La3Cu2(20-1) surface in #12 by r²SCAN -> work function 2.56 eV
CuSbS in #62 by r²SCAN+rVV10 -> shear modulus 27 GPa, Young's modulus 71 GPa
ZnMo8O10(112) surface in #109 by r²SCAN -> surface energy 1.94 J/m2
ordered GaTe0.25Se0.75 in #186 by r²SCAN with spin-orbit coupling -> spin splitting at the valence edge in r2SCAN 0.000 meV, spin splitting at the conduction edge in r2SCAN 0.000 meV, linear coefficient of the conduction edge's spin splitting in r2SCAN 0.07 eV Å, share of Rashba's pattern in the conduction edge's spins in r2SCAN 100 %, share of the conduction edge's spins on one axis in r2SCAN 50 %
LiSn4Se8 in #216 by r²SCAN -> shear modulus 18 GPa, Young's modulus 46 GPa
BaLa2ZnS5 in #140 by HSE06 -> volume 24.3 Å³/atom; vs experiment: volume = 24.20 Å³/atom (diffraction)
ordered Mg0.2Zn0.8Te in #156 by HSE06 -> static dielectric constant 9.4
Hg2BeTe3 in #36 by r²SCAN -> lattice thermal conductivity along a at 300 K by the Boltzmann equation in r2SCAN 0.64 W/(m K), lattice thermal conductivity along b at 300 K by the Boltzmann equation in r2SCAN 0.73 W/(m K), lattice thermal conductivity along c at 300 K by the Boltzmann equation in r2SCAN 0.83 W/(m K), free path beyond which half of the heat is carried at 300 K by the Boltzmann equation in r2SCAN 67.3 nm, mean lattice thermal conductivity with one isotope of each element at 300 K by the Boltzmann equation in r2SCAN 0.73 W/(m K), share of the heat-carrying phonons' scattering that is by four-phonon collisions at 300 K by the Boltzmann equation in r2SCAN 28.3 %
Sn3GeO8 in Immm by Boltzmann equation in r²SCAN -> share of the lattice thermal conductivity that is tunnelling between modes at 300 K by the Boltzmann equation in r2SCAN 1.40 %, ratio of the best direction's lattice thermal conductivity to the worst's at 300 K by the Boltzmann equation in r2SCAN 1.56, lattice thermal conductivity in its worst direction at 300 K by the Boltzmann equation in r2SCAN 22.19 W/(m K), mean width of the phonons, as a share of their frequency, at 300 K by the Boltzmann equation in r2SCAN 1.04 %, mean lattice thermal conductivity in r2SCAN at 300 K 26.6 W/(m K)
MAX-phase Mo2GaC by r²SCAN -> shear modulus 103 GPa, Young's modulus 263 GPa
AgMg2AlS4 in #31, temperature: 300 by HSE06 -> lattice thermal conductivity along c at 300 K by the Boltzmann equation in HSE06 3.11 W/(m K)
BiIn4Te3 in #166 by r²SCAN, intrinsic part, bands filled at 300 K -> spin Hall conductivity in r2SCAN 270 ħ/e S/cm, spin Hall conductivity in r2SCAN with the spin along its own flow 85 ħ/e S/cm
Ba3FeTa2O9 in #164 by r²SCAN+U -> net magnetic moment 0.00 μB/atom
CuCrTeO6 in P21 by r²SCAN+U -> bulk modulus 185 GPa
pyrite-type CdSe2 in #205, temperature: 600, carriers: electrons, doping: 19 by r²SCAN -> mobility of electrons at 600 K by AMSET along the second-best axis 11 cm²/(V s), share of polar phonons in the pure crystal's scattering of electrons at 600 K 94 %, rate at which polar phonons scatter electrons in the pure crystal at 600 K 200.5 per ps, mobility with 10¹⁹ electrons per cm³ at 600 K by AMSET 10 cm²/(V s), conductivity with 10¹⁹ electrons per cm³ at 600 K by AMSET 16 S/cm, peak power factor with electrons at 600 K by AMSET along the best axis 15.6 μW/(cm K²)
Zn5In2S8 in #119 by strained cells' levels (r²SCAN, without spin-orbit coupling) -> holes' deformation potential 1.3 eV
YInSe2 in #166 by r²SCAN -> formation energy -1.51 eV/atom
BiZn2VO6 in #2 by AMSET without the carriers' screening of phonons (r²SCAN's bands fitted to HSE06's, with spin-orbit coupling) -> mobility of electrons at 600 K by AMSET 0.0 cm²/(V s), peak power factor with electrons at 600 K by AMSET 1.7 μW/(cm K²), Seebeck coefficient with 10¹⁹ electrons per cm³ at 600 K by AMSET -562 μV/K, peak figure of merit with electrons at 600 K for an assumed lattice 0.10, mobility of electrons at 600 K by AMSET along the second-best axis 0.0 cm²/(V s), rate at which polar phonons scatter electrons in the pure crystal at 600 K 751.8 per ps
wurtz-stannite Ag2CdGeS4, temperature: 300, mass of: Ag, mass: 6.9 by Boltzmann equation in r²SCAN, with Ag's mass set to 6.9 -> share of the lattice thermal conductivity that is tunnelling between modes at 300 K by the Boltzmann equation in r2SCAN, with one element's mass changed 12.70 %, share of the heat-carrying phonons' scattering that is by four-phonon collisions at 300 K by the Boltzmann equation in r2SCAN, with one element's mass changed 19.5 %, free path beyond which half of the heat is carried at 300 K by the Boltzmann equation in r2SCAN, with one element's mass changed 45.8 nm, lattice thermal conductivity along a at 300 K by the Boltzmann equation in r2SCAN, with one element's mass changed 1.95 W/(m K), lattice thermal conductivity along b at 300 K by the Boltzmann equation in r2SCAN, with one element's mass changed 1.19 W/(m K), lattice thermal conductivity along c at 300 K by the Boltzmann equation in r2SCAN, with one element's mass changed 1.76 W/(m K)
Ag2SiO3 in Cmc21, (100) surface by r²SCAN -> surface energy 0.42 J/m2
La5Se4I in #166 by r²SCAN -> net magnetic moment 0.00 μB/atom
BiInTe in #62 by HSE06 -> lattice thermal conductivity in its best direction at 300 K by the Boltzmann equation in HSE06 3.93 W/(m K)
CsBeSbSe3 in #14, wavelength: 940, thickness: 600, diameter: 5, bias: 1.2, gap: HSE06, bands: hse06 by a photodiode's simulation (drift-diffusion, with HSE06's gap and carriers and r²SCAN+rVV10's spectrum) -> quantum efficiency at 940 nm 0.00 %, bandwidth-efficiency product 0.00 GHz
TaW2 in #139 by r²SCAN -> bulk modulus 280 GPa